Calculated properties

Q: What does r²SCAN give for AlTiO3(11-23) surface (No. 155)?
A: The surface energy is 1.62 J/m².

Task: estimate the HSE result for triclinic Ti$_8$Ge$_{15}$RuO$_{48}$ (P1).
Answer: calculated band gap with spin-orbit coupling 2.50 eV and energy above competing phases 53 meV/atom

Q: What does HSEsol give for tetragonal Mg$_4$Cd$_4$Zn$_7$GeSe$_{16}$ (I$\bar{4}$)?
A: The energy of formation is -0.88 eV per atom.

Task: estimate the r²SCAN result for trigonal NaTh$_2$S$_3$ (P$\bar{3}$m1).
Answer: shear modulus 27 GPa and Young's modulus 70 GPa

Task: estimate the r²SCAN result for cubic K$_3$W$_4$O$_{12}$ (Im$\bar{3}$m).
Answer: energy of formation -2.34 eV per atom

Q: What does HSE give for K2Sn2O3 (P41212)?
A: The calculated least direct gap is 1.76 eV and the calculated band gap with spin-orbit coupling is 1.71 eV.

Task: estimate the r²SCAN result for the (112) surface of tetragonal KTl$_3$Cr$_2$V$_2$F$_{12}$ (P$\bar{4}$m2).
Answer: surface energy 0.50 J/m²

Task: estimate the r2SCAN+rVV10 result for orthorhombic Ca$_3$Sn$_2$O$_7$ (Cmc2$_1$).
Answer: volume 12.9 Å³ per atom

Task: estimate the HSE result for trigonal BaAc$_2$Al$_2$TiO$_9$ (P3m1).
Answer: calculated least direct gap 4.57 eV and calculated band gap with spin-orbit coupling 4.43 eV

Q: What does r2SCAN+rVV10 give for L10 PdAg?
A: The volume is 15.7 Å³ per atom.

Q: What does r²SCAN give for cubic TaWMoRe (F$\bar{4}$3m)?
A: The energy of formation is -0.12 eV per atom.

Task: estimate the r2SCAN+rVV10 result for trigonal Bi$_4$TeSe$_5$ (P$\bar{3}$m1).
Answer: volume 30.5 Å³ per atom

Q: What does r²SCAN give for the (112) surface of tetragonal KRh$_2$P$_2$ (I4/mmm)?
A: The work function is 3.97 eV.

Task: estimate the r²SCAN result for triclinic CuTaO$_3$ (P$\bar{1}$).
Answer: energy of formation -2.21 eV per atom

Task: estimate the r²SCAN result for triclinic CaAlCrO$_4$ (P$\bar{1}$).
Answer: shear modulus 89 GPa and Young's modulus 225 GPa

Q: What does r2SCAN+rVV10, with faces that a learned potential relaxed and DFT didn't give for PbHf2SnSe2S4 (P21/c)?
A: The formation energy of a 5 nm particle, from slabs that a learned potential relaxed and DFT didn't is -1.216 eV per atom.

Task: estimate the r²SCAN result for rock salt LaO.
Answer: volume 17.0 Å³ per atom

Q: What does r2SCAN+rVV10 give for rhombohedral NaAlS$_2$ (R$\bar{3}$m)?
A: The volume is 17.6 Å³ per atom.

Q: What does the study of a defect in HSE06 (on r2SCAN's structures) give for Mg on Li's site in Li2WO4 (R-3)?
A: The dopant donor level below the conduction-band bottom, by HSE06 is 1.24 eV, the defect's acceptor level by HSE06, above the valence-band top is 6.10 eV and the defect's deepest level by HSE06, from the nearer band edge is 1.24 eV.

Task: estimate the r²SCAN result for the (20-23) surface of Ba2HfTaO6 (P63/mmc) (remark: may be polar).
Answer: surface energy 1.33 J/m²

Task: estimate the r²SCAN result for orthorhombic Co$_3$BeSi$_2$ (Cmmm).
Answer: energy of formation -0.42 eV per atom

Q: What does r²SCAN give for CuAl (Pm-3m)?
A: The volume is 12.9 Å³ per atom.
As measured, CuAl (C2/m) has a volume of 14.03 Å³/atom (diffraction).

Q: What does GGA-PBEsol give for the (10$\bar{1}$1) surface of rhombohedral Zn$_3$Re$_4$Si$_5$O$_6$N$_{10}$ (R3m) (remark: may be polar)?
A: The surface energy is 2.01 J/m².

Q: What does r²SCAN give for the (02-21) surface of Zr2Fe3Ni (R-3m)?
A: The surface energy is 2.25 J/m².